[DFT-PBE] ZnO: volume = 12.3 A^3/atom [measured: volume = 11.90 Å³/atom (293 K, diffraction)]
[PBE+D3(BJ)] AlBNP (P-6m2), biaxial ε_∥ = -0.8%, (0001) plane: volume = 13.8 A^3/atom
[PBE+D3(BJ)] Na2O (Pn-3m), at 2 gigapascals: volume = 19.5 A^3/atom [measured: Na2O (Fm-3m) at ambient pressure: volume = 14.25 Å³/atom (diffraction)]
[DFT-PBEsol] GaBNP (P3m1), at 5 GPa: volume = 11.6 A^3/atom